DFT results

According to r2SCANh, β-pyrochlore CsOs2O6 has a formation energy of -1.29 eV per atom. According to OFR2, D022 niobium trialuminide has a formation energy of -0.45 eV per atom. At the PET-MAD (a learned potential that was trained on r2SCAN), at its own relaxed structure and not DFT's level, LaIr3 (R-3m) shows a formation energy of -0.53 eV per atom. In experiments on MgCO3 (R-3c), the formation enthalpy is -2.305 eV/atom (298.15 K, aqueous solubility measurements). At the r²SCAN level, calcite-type magnesium carbonate shows a formation energy of -2.20 eV per atom. Experimentally, CdTe (F-43m) has a formation enthalpy of -22.1 kcal/mol (zincblende). According to PBE+D3, zinc-blende cadmium telluride (F-43m, #216) has a formation energy of -0.35 eV per atom. At the GGA-PBEsol level, GdVO4 (I41/amd) shows a formation energy of -3.06 eV per atom. In experiments on YbCl2 (Pbca), the formation enthalpy is -800 kJ/mol (298 K). At the MACE-MPA-0 (a learned potential that was trained on PBE), at its own relaxed structure and not DFT's level, ytterbium(II) chloride (Pbca, #61) shows a formation energy of -2.48 eV per atom. As measured, Nb5Ga3 (I4/mcm) has a formation enthalpy of -0.275 eV per atom (give or take 0.018, by direct synthesis calorimetry). At the PBE+D3 level, Nb5Ga3 (I4/mcm) shows a formation energy of -0.36 eV per atom. At the vdW-DF-cx level, DyNiSb (F-43m, #216) shows a formation energy of -0.94 eV per atom. At the GGA-PBEsol level, lithium trivanadate (P21/m, #11) shows a formation energy of -2.36 eV per atom. When RbH2PO4 (I-42d) is measured, the formation enthalpy is -1562.9 kJ/mol (298 K). According to BEEF-vdW, RbH2PO4 (I-42d) has a formation energy of -1.78 eV per atom. According to r2SCAN+D4, 1:2 ordered perovskite barium magnesium tantalate has a formation energy of -3.36 eV per atom. According to revPBE+D3, potassium lead chloride (P21/c, #14) (remark: it relaxed far from the starting structure) has a formation energy of -1.56 eV per atom. According to r2SCAN+D4, Ir3Ge7-type molybdenum antimonide has a formation energy of -0.03 eV per atom. In the lab, HfRh (Pm-3m) shows a formation enthalpy of -191.6 kJ/mol (experimental value quoted from Topor and Kleppa). At the vdW-DF3-opt2 level, HfRh (Pm-3m) shows a formation energy of -0.84 eV per atom. In experiments on CdSb (Pbca), the formation enthalpy is -0.0746 eV/atom (298 K). At the revPBE+D3 level, CdSb (Pbca) shows a formation energy of 0.03 eV per atom. According to BEEF-vdW, Na3MoO4Cl (P4/nmm) has a formation energy of -2.11 eV per atom. According to B3LYP, YNiSi3 (Cmmm, #65) has a formation energy of -0.58 eV per atom. At the r2SCAN+D4 level, NaB15 (Imma, #74) shows a formation energy of -0.07 eV per atom. At the vdW-DF2 level, Rb4Ge(P2S6)2 (C2/c, #15) shows a formation energy of -0.73 eV per atom. In the lab, NiCO3 (R-3c) shows a formation enthalpy of -664 kJ/mol, or -1.376 eV/atom (298 K). According to r2SCAN+D3, NiCO3 (R-3c) (remark: D3 may have made this false) has a formation energy of -1.42 eV per atom. At the B3LYP level, Tl2TeBr6 (P4/mnc, #128) shows a formation energy of -0.68 eV per atom. Experiment gives ZnGeP2 (I-42d) a formation enthalpy of -96.7 kJ/mol. According to GGA-PBE, chalcopyrite ZnGeP2 (I-42d) has a formation energy of -0.23 eV per atom. According to revPBE+D3, B2 YAu has a formation energy of -0.84 eV per atom. According to vdW-DF-cx, A15 Zr3Au (Pm-3n, #223) has a formation energy of -0.39 eV per atom. In experiments on EuTe (Fm-3m), the formation enthalpy is -389.9 kJ/mol (rock-salt, 298 K). At the r2SCAN+D3 level, rock-salt europium telluride (Fm-3m, #225) shows a formation energy of -1.98 eV per atom. Experiment gives KHF2 (I4/mcm) a formation enthalpy of -927.8 kJ/mol (298.15 K, evaluated thermochemical table). According to RPA, α-potassium bifluoride (I4/mcm, #140) (with r2SCAN cell and atomic positions) has a formation energy of -2.38 eV per atom. In the lab, CdSiO3 (P21/c) shows a formation enthalpy of -1189 kJ/mol, or -2.465 eV/atom (monoclinic, 298 K). According to LAK, cadmium metasilicate (P21/c, #14) has a formation energy of -2.43 eV per atom. When GeS2 (P21/c) is measured, the formation enthalpy is -125 kJ/mol (at 298 K, by fluorine bomb calorimetry). According to B3LYP, β-germanium disulfide (remark: it relaxed far from the starting structure) has a formation energy of -0.39 eV per atom. At the PET-MAD (a learned potential that was trained on r2SCAN), at its own relaxed structure and not DFT's level, RhSn2 (I4/mcm) shows a formation energy of -0.35 eV per atom. Experiment gives CeIn3 (Pm-3m) a formation enthalpy of -47.88 kcal/mol (AuCu3 type, 298 K, DTA). According to PET-OMat (a learned potential that was trained on PBE), at its own relaxed structure and not DFT's, CeIn3 (Pm-3m, #221) has a formation energy of -0.43 eV per atom. In experiments on B4C (R-3m), the formation enthalpy is -71.1 kJ/mol (298.15 K). At the BLYP level, rhombohedral boron carbide shows a formation energy of -0.05 eV per atom.